{"compound": "Np", "space_group": "Im-3m", "method": "PBEsol", "bulk modulus [GPa]": 205, "lab value": "Np (Pnma): bulk modulus = 118 GPa (295 K, energy-dispersive X-ray diffraction in a diamond anvil cell to 52 GPa)"}
{"compound": "K2HgSiSe4", "space_group": "I-42m", "system": "on the lattice of K2HgGeSe4", "method": "MACE-MPA-0+D3(BJ) (machine-learned potential)", "bulk modulus [GPa]": 25}
{"compound": "monoclinic CoFe8Pt3", "space_group": "P2/m", "method": "PBEsol", "bulk modulus [GPa]": 192}
{"compound": "hexagonal LaZnSi", "space_group": "P-6m2", "method": "MACE-MPA-0 (machine-learned potential)", "bulk modulus [GPa]": 65}
{"compound": "hexagonal PbTe", "space_group": "P63/mmc", "system": "starting prototype: NiAs", "method": "GFN1-xTB (tight binding)", "bulk modulus [GPa]": 94, "lab value": "PbTe (rock salt, Fm-3m): bulk modulus = 40.85 GPa (single crystal, from stiffness constants)"}
{"compound": "orthorhombic Ba3Si2Ge2", "space_group": "Immm", "method": "PBEsol", "bulk modulus [GPa]": 42}
{"compound": "MoNi5", "space_group": "P-62m", "method": "EAM (force field)", "bulk modulus [GPa]": 151}
{"compound": "orthorhombic Lu3In5", "space_group": "Cmmm", "system": "at the lattice parameters of Sc3In5", "method": "PBEsol", "bulk modulus [GPa]": 90}
{"compound": "tetragonal NiPdSi", "space_group": "P4/nmm", "method": "MACE-MPA-0 (machine-learned potential)", "bulk modulus [GPa]": 152}
{"compound": "monoclinic Li3SbO4", "space_group": "C2/m", "method": "PBEsol", "bulk modulus [GPa]": 88}
{"compound": "hexagonal PdZn2Al", "space_group": "P63/mmc", "method": "PET-OMat-S (machine-learned potential)", "bulk modulus [GPa]": 104}
{"compound": "tetragonal LiInGeSe4", "space_group": "I-4", "method": "PET-OMat-S (machine-learned potential)", "bulk modulus [GPa]": 21}
{"compound": "cubic Ca3ZnO", "space_group": "Pm-3m", "method": "PET-OMat-S (machine-learned potential)", "bulk modulus [GPa]": 45}
{"compound": "rhombohedral Zr2Co3Ni", "space_group": "R-3m", "method": "SevenNet-l3i5 (machine-learned potential)", "bulk modulus [GPa]": 176}
{"compound": "tetragonal CoNi2Sn", "space_group": "P4/mmm", "method": "PET-OMat-S (machine-learned potential)", "bulk modulus [GPa]": 159}
{"compound": "cubic FrKAlAgCl6", "space_group": "F-43m", "method": "PBEsol", "bulk modulus [GPa]": 34}
{"compound": "orthorhombic In3GaP2Bi2", "space_group": "Amm2", "method": "MACE-MPA-0 (machine-learned potential)", "bulk modulus [GPa]": 45}
{"compound": "orthorhombic CaHfN2", "space_group": "Pmmn", "method": "BLYP", "bulk modulus [GPa]": 116}
{"compound": "rhombohedral HfZr7C4N", "space_group": "R3m", "method": "PBEsol", "bulk modulus [GPa]": 167}
{"compound": "tetragonal CoAg8", "space_group": "I4/mmm", "method": "PET-OMat-S (machine-learned potential)", "bulk modulus [GPa]": 91}
{"compound": "hcp Sn", "space_group": "P63/mmc", "method": "MACE-MPA-0 (machine-learned potential)", "bulk modulus [GPa]": 47, "lab value": "Sn (I41/amd): bulk modulus = 52.3 GPa"}
{"compound": "rhombohedral ZnGeN2", "space_group": "R3m", "method": "PBEsol", "bulk modulus [GPa]": 166}
{"compound": "tetragonal ZnY2GeN4", "space_group": "I-42m", "method": "LDA", "bulk modulus [GPa]": 136}
{"compound": "vacancy-ordered double perovskite Rb2PdBr6", "space_group": "Fm-3m", "method": "rev-vdW-DF2", "bulk modulus [GPa]": 17}
{"compound": "HfZr4Hg", "space_group": "P4/mmm", "system": "on the lattice of HfZr4Zn", "method": "r²SCAN", "bulk modulus [GPa]": 111}
{"compound": "tetragonal Ga3AsBi2", "space_group": "P4/mmm", "method": "PET-OMAD-S (machine-learned potential)", "bulk modulus [GPa]": 53}
{"compound": "In2HfC", "space_group": "P63/mmc", "method": "PET-OMAD-S (machine-learned potential)", "remark": "doubtful: it relaxed to a cell whose proportions differ from the given one's by over 8%", "bulk modulus [GPa]": 99}
{"compound": "NbCoAl5", "space_group": "P4/mmm", "method": "PET-OMat-S (machine-learned potential)", "bulk modulus [GPa]": 111}
{"compound": "TiMn2Ga", "space_group": "Fm-3m", "system": "on the lattice of TiRu2Ga", "method": "r²SCAN", "remark": "doubtful", "bulk modulus [GPa]": 91}
{"compound": "Hf4GaGeB2", "space_group": "P-6m2", "system": "on the lattice of Hf4GaGeC2", "method": "r²SCAN", "bulk modulus [GPa]": 167}
{"compound": "tetragonal PbSnTe2", "space_group": "P4/mmm", "method": "LDA", "bulk modulus [GPa]": 50}
{"compound": "tetragonal GdSc2ZnN", "space_group": "P4/mmm", "method": "PBEsol+U+D3(BJ)", "bulk modulus [GPa]": 108}